Simulation summary

* NaNbS2 (space group P63/mmc): rev-vdW-DF2 volume 17.8 Å^3/atom [lab value: volume 17.81 Å³/atom (diffraction)]
* AgCs2I7 (space group I4/mmm): DFT (PBEsol) volume 44.1 Å^3/atom
* CrZn (space group P4/mmm): DFT (PBE) volume 14.0 Å^3/atom
* MgXeF4 (space group P4/mmm): DFT (PBE) volume 22.3 Å^3/atom
* Cl4IMnW (space group C2): r2SCAN+U volume 32.0 Å^3/atom
* α-CsCl (space group Pm-3m): r2SCAN meta-GGA volume 35.5 Å^3/atom [lab value: volume 34.84 Å³/atom (diffraction)]
* BiBrMgO2 (space group P4mm): r2SCAN+rVV10 volume 18.9 Å^3/atom
* K2O (space group P-62m): r2SCAN meta-GGA volume 19.5 Å^3/atom [lab value: K2O (Fm-3m): volume 22.22 Å³/atom (diffraction)]